DFT results

crystal & symmetry & system & theory & remark & result & lab value \\
\hline
monoclinic C$_{8}$H$_{18}$N$_{2}$O$_{4}$ & C2/m & pressurized to 1.5 GPa & r2SCAN+D3(BJ) & - & lattice constant a 13.29 Å; lattice constant c 5.620 Å; density 1.454 g/cm³; mean distance to the nearest neighbour 1.116 Å; shortest distance from H to its first shell of neighbours 1.059 Å; longest distance from H to its first shell of neighbours 1.091 Å & C8H18N2O4 (C2/m): a = 13.17, b = 7.182, c = 5.798 Å (single crystal, 298 K, single-crystal X-ray diffraction, on the paper's own axes) \\
tetragonal CuO & P4$_{2}$/mmc & - & r2SCAN & - & lattice constant a 2.899 Å; lattice constant c 5.135 Å; density 6.123 g/cm³; mean distance to the nearest neighbour 1.936 Å & CuO (C2/c): density = 6.45 g/cm³ (298 K) \\
MnP-type RuP & - & - & r2SCAN & - & lattice constant a 5.525 Å; lattice constant b 3.173 Å; lattice constant c 6.148 Å; density 8.137 g/cm³; mean distance to the nearest neighbour 2.326 Å & a = 5.524, c = 6.128 Å (orthorhombic Pnma, 300 K, powder XRD, on the paper's own axes), density = 8.194 g/cm³ (x-ray) \\
tetragonal CrN & I4/mmm & (110) biaxial strain, ε = -1% & r2SCAN & - & lattice constant a 2.937 Å; lattice constant c 4.102 Å; density 6.196 g/cm³; mean distance to the nearest neighbour 2.051 Å; shortest distance from N to its first shell of neighbours 2.051 Å; longest distance from N to its first shell of neighbours 2.090 Å & unstrained CrN (fcc, Fm-3m): density = 6.14 g/cm³ \\
orthorhombic PtRhFeV & Pmmm & pressurized to 12 GPa & PBEsol & doubtful & lattice constant a 3.636 Å; lattice constant b 3.684 Å; lattice constant c 3.747 Å; density 13.39 g/cm³; mean distance to the nearest neighbour 2.588 Å; shortest distance from V to its first shell of neighbours 2.588 Å & - \\
orthorhombic NiPtCoFe & Pmmm & - & PBEsol & - & lattice constant a 3.585 Å; lattice constant b 3.607 Å; lattice constant c 3.686 Å; density 12.84 g/cm³; mean distance to the nearest neighbour 2.543 Å & - \\
monoclinic Sn$_{3}$Te$_{4}$ & C2/m & pressurized to 4.5 GPa & r2SCAN & - & lattice constant a 16.12 Å; lattice constant b 4.094 Å; lattice constant c 7.177 Å; density 6.781 g/cm³; mean distance to the nearest neighbour 2.975 Å; mean distance from the Sn site to its first shell of neighbours 3.247 Å & - \\
W3ZrS7Te & P3m1 & at 2 GPa & r2SCAN+D3(BJ) & - & lattice constant a 3.282 Å; lattice constant c 24.47 Å; density 7.235 g/cm³; mean distance to the nearest neighbour 2.466 Å; shortest distance from Zr to its first shell of neighbours 2.502 Å; longest distance from Zr to its first shell of neighbours 2.506 Å & - \\
trigonal Al$_{6}$Cu$_{3}$Co & P3m1 & - & r2SCAN & - & lattice constant a 4.079 Å; lattice constant c 9.825 Å; density 4.825 g/cm³; mean distance to the nearest neighbour 2.419 Å; shortest distance from Co to its first shell of neighbours 2.375 Å; longest distance from Co to its first shell of neighbours 2.759 Å & - \\
triclinic C$_{4}$H$_{8}$N$_{10}$O$_{8}$ & P$\bar{1}$ & (010) biaxial strain, ε = -0.8% & r2SCAN+D3(BJ) & - & lattice constant a 5.720 Å; lattice constant b 7.317 Å; lattice constant c 8.116 Å; density 1.914 g/cm³; mean distance to the nearest neighbour 1.197 Å; shortest distance from C to its first shell of neighbours 1.312 Å & C4H8N10O8 (P-1): a = 5.769, b = 7.321, c = 8.406 Å (single crystal, 296 K, single-crystal X-ray diffraction, on the paper's own axes) \\
cubic Sc$_{4}$SrBaO$_{8}$ & F$\bar{4}$3m & - & HSE06 & - & lattice constant a 9.356 Å; density 4.320 g/cm³; mean distance to the nearest neighbour 2.183 Å & - \\
tetragonal PtCo$_{4}$Ru$_{2}$GeSi$_{4}$ & I4mm & - & PBEsol & - & lattice constant a 3.947 Å; lattice constant c 18.09 Å; density 9.638 g/cm³; mean distance to the nearest neighbour 2.411 Å & - \\